Calculated properties

## TaNbCN (No. 123)
PET-MAD-S 1.6 (machine-learned potential) results
B_0: 248 GPa

## Pt2NCl (P42), +1% biaxial strain in the (001) plane
PET-OMat-S (machine-learned potential) results
elastic strain energy: 1.552 meV atom⁻¹
average in-plane normal stress (+ tensile, − compressive): 1.137 GPa

## TiSSe, sheet
revPBE results
CBM depth below vacuum: 5.59 eV

## fcc Ir (Fm-3m)
vdW-DF-cx results
B_0: 373 GPa
measured: bulk modulus = 370 GPa (fcc)

## Sn5Pb4Si (No. 160)
PBE results
calculated band gap: 0.00 eV

## ZrTaTi2Si4 (No. 47)
WC results
density of states N(E) averaged over approximately E_F ± 0.2 eV: 0.529 states/eV per atom

## In4PAs3 (No. 215), under uniaxial strain of -0.8% in the [111] direction
PET-OMAD-S (machine-learned potential) results
remark: without LO-TO splitting
highest phonon wavenumber at q = 0 (without LO–TO splitting): 300 1/cm

## Ru7Rh2Pt5 (No. 156), +2.4% (10-10) biaxial strain
PBEsol results
cell length c: 31.47 Å
density: 15.54 g cm⁻³
mean NN distance: 2.633 Å
shortest Pt–X distance (X in the first shell): 2.694 Å
maximum distance from Pt to its first-shell neighbors: 2.957 Å
relative change in the (10-10) interplanar spacing: -1.762 %

## TaSbBr (P3m1), on the lattice of TaSbI
PBE+D3(BJ) results
density of states N(E) averaged over approximately E_F ± 0.2 eV: 0.812 states/eV per atom
average Fermi velocity: 3.313 10⁵ m/s

## TiMoNb3Ru5 (No. 6), +3% [100] uniaxial strain, lateral dimensions fixed
PBE results
mean NN distance: 2.656 Å
shortest Mo–X distance (X in the first shell): 2.572 Å
maximum distance from Mo to its first-shell neighbors: 2.705 Å

## CoPt2NiGe4 (Pm)
PBEsol results
E_f: -0.44 eV per atom

## ε-InSe (P-6m2)
PET-OMat-S+D3(BJ) (machine-learned potential) results
B_0: 29 GPa
measured: InSe (3-layer polytype, R3m): bulk modulus = 35 GPa (ultrasonic measurement)